[PBE] cadmium thiogallate (CdGa2S4): volume = 24 Å^3/atom; vs lab value: volume = 22.37 Å³/atom (diffraction)
[r2SCAN] CeNiC2 [Amm2]: E_f = -0.3 eV atom⁻¹
[r2SCAN] Hg3AsS4Cl [P6_3mc]: lattice constant a = 7.520 angstrom; vs lab value: a = 7.451, c = 9.003 Å (hexagonal)
[r²SCAN0] rock-salt BaTe [Fm-3m]: theoretical E_g = 3.2 eV
[PBE0] pyrochlore KOs2O6: spin magnetic moment μ_S on the osmium atom = 1.00 μ_B
[AM05] Mn2Al3Si3O11(OH)3 [P21/m]: K_0 = 132 GPa
[PBEsol] cubic Laves phase HoIr2: volume = 17 Å^3/atom; vs lab value: volume = 17.51 Å³/atom (diffraction)
[LAK] half-Heusler ErPdSb: K_0 = 89 GPa
[r²SCAN+D4] phenacite-type Li2MoO4: lattice constant a = 14.250 angstrom, lattice constant c = 9.507 angstrom; vs lab value: a = 14.33, c = 9.584 Å
[RPBE] LiZnN [F-43m]: lattice constant a = 4.979 angstrom; vs lab value: a = 4.877 Å (C1_b, ordered)
[OFR2] Zn3As2 [P42/nmc]: E_f = -0.2 eV atom⁻¹; vs lab value: formation enthalpy = -136 kJ/mol
[LDA] Gd4GaSbS9 [Aea2]: spin magnetic moment μ_S on the gadolinium atom = 6.86 μ_B